DFT results

According to DFT-LDA, θ-alumina (C2/m) (under +4.5% shear between [010] and [100]) has a calculated minimum vertical band gap of 5.015 eV. Experiment gives unstrained Al2O3 (α, corundum, R-3c) a band gap of 8.75 eV. According to GGA-PBEsol, Pb2CGe (Cm) has a density of 8.733 g/cm3, a mean nearest-neighbour distance of 2.421 Å, an a-axis lattice constant of 13.88 Å, a b-axis lattice constant of 3.621 Å, a cell length c of 11.47 Å and a lattice parameter β (conventional cell) of 98.91 deg. According to GW (G₀W₀@PBEsol), strontium selenide (SrSe) (Fm-3m) (same cell size and shape as CaSe) has a calculated minimum vertical band gap of 3.646 eV. Experiment gives unstrained SrSe (NaCl structure, Fm-3m) a smallest direct gap of 4.47 eV (2 K, at X). At the GGA-PBEsol level, YScGaN3 (yttrium scandium gallium nitride) (Imm2) (same cell size and shape as YScAlN3) shows an effective mass of electrons of 0.33 m_e. At the GGA-PBEsol level, rutile SnO2 (P42/mnm) (-3% uniaxial strain along [001]) shows a lowest zone-centre optic mode frequency (negative when imaginary) of 95.24 cm-1. According to GGA-PBEsol, HfSiO4 (F-43m) (remark: doubtful) has a reciprocal of the direction-averaged inverse hole effective mass of 1.926 m_e. At the MACE-MPA-0+D3(BJ) (machine-learned potential) level, BaMgTi2O6 (barium magnesium titanium oxide) (Pmm2) shows an enthalpy of formation of -3.1 eV/atom. According to GGA-PBEsol, Mg6TeSO12 (R-3) has a bulk modulus of 139 GPa. According to rev-vdW-DF2, CdTeMoO6 (P-421m) (-2.4% biaxial strain in the (001) plane) has a lattice strain Δd/d_0 of the (001) planes of 1.811 %. At the r²SCAN level, Mg6Se5Te (P3m1) shows an elastic stiffness c13 of 32.55 GPa, an elastic stiffness c33 of 73.11 GPa, an elastic stiffness c44 of 14.77 GPa, a ν (Hill average) of 0.343, a longitudinal wave speed c_L in a polycrystal of 4.519 km/s and an aggregate shear-wave velocity V_S of 2.210 km/s. According to GGA-PBE, LiScS2 (R-3m) (-3% biaxial strain in the (0001) plane, other dimensions held) has a calculated energy band gap of 1.3 eV. At the GGA-PBEsol level, Cs2PbSnCl6 (cesium lead tin chloride) (P4/mmm) shows a calculated energy band gap of 1.1 eV. According to PW91, a 2D sheet of Sb3In2GaSe6Te3 has a calculated energy band gap of 0.6 eV. According to GGA-PBEsol, Ag3Sn (I4/mmm) has a calculated energy band gap of 0.0 eV. Experimentally, Ag3Sn (Pmmn) has a band gap of 0 eV (a metal, no gap). According to rSCAN, the Ni-Sn compound Ni3Sn4 (C2/m) (biaxially strained by -3% in the (100) plane) has a calculated energy band gap of 0.0 eV. In experiments on unstrained Ni3Sn4 (C2/m), the band gap is 0 eV (metallic, no gap). According to optB88-vdW, ReSSe (R3m) has a lowest zone-centre optic mode frequency (negative when imaginary) of 161.2 cm-1. At the GGA-PBE level, SnBi (I-4m2) (+1.2% biaxial strain in the (100) plane) (remark: without LO-TO splitting) shows an ω_max(Γ) of 83 cm-1. According to PET-OMat-S (machine-learned potential), the Pd-Ni-Al compound PdNiAl4 (P4/mmm) (remark: without LO-TO splitting) has an ω_max(Γ) of 351 cm-1. At the PET-OMat-S (machine-learned potential) level, Cd6HgTe7 (cadmium mercury telluride) (R3m) (+1.5% axial strain in the [0001] direction) shows a V/N of 37 Å^3/atom. According to GGA-PBE, Sr2ScNbO6 (P4/mmm) has a Voigt–Reuss–Hill shear modulus of 84.72 GPa, a Hill Young's modulus E_H of 213.5 GPa, an elastic stiffness c11 of 308.8 GPa, an elastic stiffness c12 of 77.67 GPa and an elastic stiffness c13 of 72.29 GPa. According to PET-OMat-S (machine-learned potential), PdNi3Si4 (palladium nickel silicide) (Pm) (biaxially strained by +2% in the (001) plane) has a V/N of 13 Å^3/atom. At the DFT-LDA level, InGaN2 (indium gallium nitride) (P3m1) shows an a-axis lattice constant of 3.324 Å, a cell length c of 5.460 Å, a density of 6.755 g/cm3 and a mean nearest-neighbour distance of 1.977 Å. At the GGA-PBEsol level, In8P3As5 (Pm) (Pm ordered phase, 54% dissimilar pairs) shows a V/N of 27 Å^3/atom. At the GGA-PBEsol level, orthorhombic tridymite (silica) (C2221) (biaxially strained by +0.75% in the (001) plane) shows an a-axis lattice constant of 5.037 Å, a b-axis lattice constant of 8.949 Å, a cell length c of 8.318 Å, a density of 2.129 g/cm3, a mean nearest-neighbour distance of 1.615 Å and a minimum first-shell distance around Si of 1.610 Å. As measured, SiO2 (C2221) has a = 5.034, b = 8.755, c = 8.212 Å (diffraction, on the paper's own axes). As measured, unstrained SiO2 (α-tridymite, C2221) has a density of 2.26 g/cm³.